Compound; Space group; Case; observed; Method; Remark; Result
CuAu-ordered GaAlAs₂; P-4m2, tetragonal; lead atom occupying an aluminum lattice site (Pb_Al), alloy with ordered site occupancies; -; r2SCAN with HSE06 band edges; "spin-orbit coupling matters here, and is left out; a charge may not be stable; this method missed its lab check"; "transition level above valence band (0/-1) 1.80 eV; transition level below conduction band (0/-1) 0.04 eV"
tetragonal Pt₃Al; P4/mbm, tetragonal; -; formation enthalpy = -280 kJ/mol, or -0.7255 eV/atom (quoted from the de Boer 1988 and Pretorius 1991 compilations); r2SCAN+rVV10//rev-vdW-DF2; -; energy of formation -0.73 eV/atom